{"formula": "Co2Pt6RhSc3", "sg": "C2/m", "xc": "hybrid DFT (HSE06)", "net magnetization [μB per atom]": 0.42}
{"formula": "CoPt3", "sg": "R-3m", "xc": "mBEEF", "net magnetization [μB per atom]": 0.65, "experimental value": "Co0.25Pt0.75 (Pm-3m): saturation moment per atom 0.61 μB"}
{"formula": "Co2Ni3Pt5(100) surface", "sg": "C2/m", "case": "4.1-Å-thick slab", "xc": "DFT (PBEsol)", "net magnetization [μB per atom]": 0.87}
{"formula": "GaGdO3", "sg": "C2/m", "xc": "DFT (PBEsol)", "net magnetization [μB per atom]": 1.40}
{"formula": "CoFe2Ni3(100) surface", "sg": "Cmmm", "case": "3.5-Å-thick slab", "xc": "r2SCAN+rVV10", "net magnetization [μB per atom]": 1.76}
{"formula": "ZnVO3", "sg": "Cmcm", "case": "(010) surface, 5.1 Å film", "xc": "DFT (PBEsol)", "net magnetization [μB per atom]": 0.20}
{"formula": "Fe2Co3Si3", "sg": "Amm2", "xc": "hybrid DFT (HSE06)", "net magnetization [μB per atom]": 0.99}
{"formula": "Cl2Co2O4Sr3(101) surface", "sg": "I4/mmm", "case": "11.4-Å-thick slab", "xc": "hybrid DFT (HSE06)", "remark": "doubtful: the run may have ended in a false, metastable or unconverged electronic or spin state", "net magnetization [μB per atom]": 0.42}
{"formula": "CuNiRhZn(110) surface", "sg": "F-43m", "case": "4.1-Å-thick slab", "xc": "PBEsol+SOC", "net magnetization [μB per atom]": 0.22}
{"formula": "RhSm", "sg": "Pm-3m", "xc": "DFT (PBEsol)", "net magnetization [μB per atom]": 2.71}
{"formula": "VCo3Ga2", "sg": "P4/mmm", "case": "(110) surface, 3.8 Å film", "xc": "AM05", "remark": "doubtful", "net magnetization [μB per atom]": 0.24}
{"formula": "CoNi4Cu5", "sg": "C2/m", "case": "(100) surface, 12.4 Å film", "xc": "WC", "net magnetization [μB per atom]": 0.36}
{"formula": "Hf3Mn4Ta", "sg": "P4/mmm", "xc": "DFT (r2SCAN)", "remark": "doubtful", "net magnetization [μB per atom]": 0.29}
{"formula": "HfMg3MnN6Ti", "sg": "C2", "xc": "hybrid DFT (HSE06)", "net magnetization [μB per atom]": 0.25}
{"formula": "Fe3Ni7(110) surface", "sg": "C2/m", "case": "13.4-Å-thick slab", "xc": "DFT (LDA)", "net magnetization [μB per atom]": 1.29}
{"formula": "Mg4Ce2PtNi", "sg": "Pm", "xc": "PBEsol+SOC", "net magnetization [μB per atom]": 0.12}